Formula  Space group  System  Theory  V/N [Å³ per atom]  expt.
Rb2MoWCl12  R-3m, #166  -  PET-OMat-S (machine-learned potential)  30.9  -
Hg2Zn4SeTe5  P3m1, #156  -  PET-OMAD-S+D3(BJ) (machine-learned potential)  28.0  -
TaW3Ni2  Cmmm, #65  -  MACE-MPA-0 (machine-learned potential)  14.6  -
Co3NiIn12  Amm2, #38  at 3 GPa  GGA-PBEsol  19.5  -
C6H10BrNPbS2  P-1, #2  -  HSE06+D3  12.3  -
ordered Ir2Te1.25S1.75  P1, #1  -  r²SCAN  18.8  -
C12H8AgN5O3  C2, #5  at 1 GPa  r²SCAN+D3(BJ)-ATM  10.1  C12H8AgN5O3 (C2) at ambient pressure: volume 11.46 Å³/atom (293 K, diffraction)
Ca3Sc4O9  R3  -  SevenNet-0+D3(BJ) (machine-learned potential)  12.9  -
RbAuS2O8  P-1, #2  -  r²SCAN  14.7  volume 14.54 Å³/atom (diffraction)
CaIr2Pb7  I4/mmm  -  r²SCAN+rVV10+SOC  25.7  -
La3LuBiSb3  Amm2, #38  +1.5% biaxial strain in the (001) plane  r²SCAN  34.5  -
ordered Sn0.4Ge0.3Si0.3  Imm2, #44  -4.5% biaxial strain in the (001) plane  PET-OMat-S (machine-learned potential)  26.1  -
ordered HgSe0.5Te0.5  R3m, #160  -  GGA-PBEsol  31.8  -
BSe  R-3m, #166  -  r²SCAN+D3(BJ)  16.2  -
Y2S3  Fddd, #70  -1% biaxial strain in the (001) plane  GGA-PBEsol  24.7  unstrained Y2S3 (P21/m): volume 23.57 Å³/atom (293 K, diffraction)
Ni2Mo2Si3Ge  P4mm  -  LDA  12.5  -
Ti3Cu  Pm-3m, #221  -1% biaxial strain in the (110) plane  GGA-PBEsol  14.9  unstrained Ti3Cu (P4/mmm): volume 15.53 Å³/atom (diffraction)
zinc-blende BeSe  F-43m, #216  -3% biaxial strain in the (111) plane  r²SCAN  16.4  -
Y4Co2Sn5  C2/m, #12  -1% biaxial strain in the (010) plane  GGA-PBEsol  22.2  -
ordered CoSi0.5Ge0.5  Cm, #8  -0.8% uniaxial strain along [001]  GGA-PBEsol  12.1  -
Ta2Ru  C2/m, #12  -1.2% uniaxial strain along [100]  HSE06  16.4  -
LaTiTaO6  P-31c, #163  -  SevenNet-0 (machine-learned potential)  13.7  -
Mg2HgZn2Te5  I-4m2  -  HSE06  32.1  -
W2NbS5Te  P3m1, #156  -  optB88-vdW  20.1  -